{"compound": "Ag", "space_group": "Fm-3m", "method": "PBE", "a-axis lattice constant [Å]": 4.146, "density ρ [g/cm3]": 10.06, "average distance from each atom to its closest neighbor [Å]": 2.931, "measured": "a = 4.086 Å (fcc, 298 K), density 10.5 g/cm³ (bulk)"}
{"compound": "PZT 50/50", "space_group": "#123", "method": "r²SCAN", "atomic volume [Å3/atom]": 13.3}
{"compound": "Mg2SSe6Sn", "system": "two-dimensional (2D) nanosheet", "method": "revPBE", "calculated bandgap [eV]": 1.70}
{"compound": "HfMoCN", "space_group": "P3m1", "system": "+3% biaxial strain in the (0001) plane, other dimensions held", "method": "PET-OMat-S (machine-learned potential)", "E(ε) − E(0) [meV atom⁻¹]": 36.09, "average of the two in-plane principal stresses (tension taken as positive) [GPa]": 16.29}
{"compound": "FeO3SSc2", "space_group": "#187", "system": "spins antiparallel between neighbouring (0001) planes", "method": "PBE", "calculated bandgap [eV]": 0.00}
{"compound": "ZnSiN2", "space_group": "P3m1", "method": "LDA", "heat of formation [eV atom⁻¹]": -1.05}
{"compound": "B1 potassium hydride", "method": "r²SCAN", "atomic volume [Å3/atom]": 22.4, "measured": "volume 23.15 Å³/atom (diffraction)"}
{"compound": "RuCoAl2", "space_group": "P4/mmm", "system": "+2.25% shear strain between [110] and [001]", "method": "LDA", "D(E) averaged from about 0.2 eV below to about 0.2 eV above EF [states/eV per atom]": 0.594, "Fermi-surface average of vF [10⁵ m/s]": 3.804}
{"compound": "BrClCs2", "space_group": "#12", "system": "+0.8% biaxial strain parallel to (001)", "method": "PBE", "remark": "doubtful", "hole effective mass (harmonic mean over directions) [m0]": 2.586}
{"compound": "HfMo2N6W3", "space_group": "#164", "system": "external pressure of 4 GPa", "method": "r²SCAN", "D(E) averaged from about 0.4 eV below to about 0.4 eV above EF [states/eV per atom]": 0.369}
{"compound": "CuSe2Zn", "space_group": "#160", "system": "-1% biaxial strain parallel to (0001)", "method": "r²SCAN", "calculated bandgap [eV]": 0.00}
{"compound": "FeNi", "space_group": "#10", "system": "under +2.25% shear between [100] and [010]", "method": "PBE", "average distance from each atom to its closest neighbor [Å]": 2.490, "shortest Ni–X distance (X in the first shell) [Å]": 2.484, "maximum first-shell bond length around nickel [Å]": 2.580}
{"compound": "Hg3Pb2Se5", "space_group": "#119", "method": "PBEsol", "density ρ [g/cm3]": 7.217, "average distance from each atom to its closest neighbor [Å]": 2.743, "a-axis lattice constant [Å]": 4.442, "lattice constant c [Å]": 32.91, "⟨d⟩ from the Se site to its 4 NNs [Å]": 2.769}
{"compound": "GeInSSc", "space_group": "#156", "method": "PBE+D3(BJ)", "density ρ [g/cm3]": 4.493, "average distance from each atom to its closest neighbor [Å]": 2.591, "a-axis lattice constant [Å]": 4.391, "lattice constant c [Å]": 5.854, "⟨d⟩ from the Ge site to its 4 NNs [Å]": 2.692}
{"compound": "Ga3STe2", "space_group": "#156", "system": "P3m1 ordering, 33% unlike pairs", "method": "LDA", "remark": "doubtful: a label or description may not fit the structure that was computed", "D(E) averaged from about 0.4 eV below to about 0.4 eV above EF [states/eV per atom]": 0.418}
{"compound": "Cd2STe", "space_group": "Cm", "system": "+1% biaxial strain in the (010) plane", "method": "optB88-vdW", "remark": "doubtful: the gap is so narrow that the bands may be crossed or inverted", "calculated bandgap [eV]": 0.06}
{"compound": "AlO6ScY2", "space_group": "#187", "system": "+0.5% biaxial strain parallel to (0001)", "method": "MACE-MPA-0 (machine-learned potential)", "atomic volume [Å3/atom]": 13.0}
{"compound": "LaScTa2O8", "space_group": "Cm", "system": "-2% uniaxial strain along [100]", "method": "PBEsol", "maximum first-shell bond length around tantalum [Å]": 2.133, "mean transverse normal strain [%]": 0.385}
{"compound": "Cr3Si4V", "space_group": "#146", "method": "PET-OMat-S (machine-learned potential)", "heat of formation [eV atom⁻¹]": -0.32}
{"compound": "CaF2-type nickel disilicide", "system": "+1.2% biaxial strain parallel to (001)", "method": "LDA", "min. optical phonon freq. at Γ (imag. as negative) [cm-1]": 305.4}
{"compound": "Al4Mo3Ti3", "space_group": "#38", "method": "r²SCAN", "remark": "doubtful: it includes the strain energy of another functional's geometry", "heat of formation [eV atom⁻¹]": -0.30}
{"compound": "Co3PtS2Sn", "space_group": "#166", "method": "PBEsol", "a-axis lattice constant [Å]": 5.171, "lattice constant c [Å]": 13.08, "density ρ [g/cm3]": 9.120, "average distance from each atom to its closest neighbor [Å]": 2.267}
{"compound": "S3SeSn2", "system": "two-dimensional (2D) nanosheet, uniaxial Δa/a0 = +1.5%, with a the shortest lattice vector", "method": "r²SCAN", "in-plane transverse strain [%]": -0.375}
{"compound": "ISbSn2", "space_group": "#187", "method": "PBEsol", "density ρ [g/cm3]": 6.166, "average distance from each atom to its closest neighbor [Å]": 3.139, "a-axis lattice constant [Å]": 4.282, "lattice constant c [Å]": 8.243, "⟨d⟩ from the I site to its 6 NNs [Å]": 3.398}
{"compound": "PbS4Sn3", "space_group": "#166", "system": "external pressure of 3 GPa", "method": "r²SCAN", "atomic volume [Å3/atom]": 23.8}
{"compound": "In6P5Sb", "space_group": "#8", "system": "-0.5% [100] uniaxial strain", "method": "PBEsol", "calculated bandgap [eV]": 0.00, "measured": "In6P5Sb (alloy, F-43m): band gap 1.03 eV (film, 10 K, fit to optical absorption spectrum)"}
{"compound": "Al2SnO5", "space_group": "Pnma", "method": "SevenNet-l3i5 (machine-learned potential)", "bulk elastic modulus [GPa]": 126}
{"compound": "rubidium aluminate", "space_group": "#227", "system": "+0.8% biaxial strain parallel to (111)", "method": "PBEsol", "remark": "doubtful", "hole effective mass (harmonic mean over directions) [m0]": 1.482}
{"compound": "sodium aluminate", "space_group": "#227", "method": "PBEsol", "calculated lowest direct bandgap [eV]": 1.446}
{"compound": "C2SiSn", "space_group": "#156", "system": "in the PbSiC2 lattice", "method": "PBEsol", "average distance from each atom to its closest neighbor [Å]": 2.018, "⟨d⟩ from the Sn site to its 4 NNs [Å]": 2.163}
{"compound": "W3NbGeSi7", "space_group": "I4mm", "method": "PET-OMAD-S (machine-learned potential)", "elastic stiffness coefficient c44 [GPa]": 156.1}
{"compound": "Ga2InSb3", "space_group": "#119", "method": "PBEsol", "density ρ [g/cm3]": 5.619, "average distance from each atom to its closest neighbor [Å]": 2.685, "a-axis lattice constant [Å]": 4.419, "lattice constant c [Å]": 18.75, "⟨d⟩ from the Sb site to its 4 NNs [Å]": 2.708}